Computed values

AlB4N5 [I-4m2], -1% biaxial strain in the (100) plane
functional: PBEsol
remark: doubtful
hole mass (harmonic mean over directions): 0.943 m_e

orthorhombic In2Al3PAs4 [#44], +3% biaxial strain in the (001) plane
functional: PBEsol
lowest optical phonon at the zone centre (negative if imaginary): 50.46 cm⁻¹

orthorhombic Pb3ZrTiRuO9 [#38], +2.4% biaxial strain in the (100) plane, other dimensions held
functional: HSE06
net magnetic moment: 0.13 μB/atom

triclinic C14H12N2O4 [#2], at 1.5 GPa
functional: PET-OMAD-S+D3(BJ) (machine-learned potential)
remark: without LO-TO splitting
highest zone-center phonon frequency: 3137 cm-1

cubic LiLuNiSi [#216]
functional: LDA
formation energy: -0.63 eV/atom

orthorhombic Ga2AlN2P [#44], +0.5% biaxial strain in the (010) plane
functional: HSE06
calculated smallest direct gap: 1.275 eV
median energy of the optical transitions: 6.970 eV

Cd4N3 [I4/mmm]
functional: vdW-DF2
density of states within about 0.2 eV of the Fermi level: 0.386 states/eV per atom

trigonal CsPbInCl6 [#149], -1.5% biaxial strain in the (0001) plane
functional: PBEsol
calculated band gap: 3.31 eV

orthorhombic Cs2AuAs [#63]
functional: PBEsol
formation energy: -0.49 eV/atom

monoclinic C4H8CuN2O4 [#14], at 4 GPa
functional: r2SCAN+rVV10
largest spin moment on one atom: 0.640 μB

monoclinic Ba3Sr3Ir3Al2Ga [#8], -1.6% uniaxial strain along [010]
functional: PBEsol
volume: 33.4 Å³/atom

CaTiO3 [P4/mbm]
functional: MACE-MPA-0 (machine-learned potential)
volume: 11.5 Å³/atom
measured: CaTiO3 (Pnma): volume 11.18 Å³/atom (298 K, diffraction)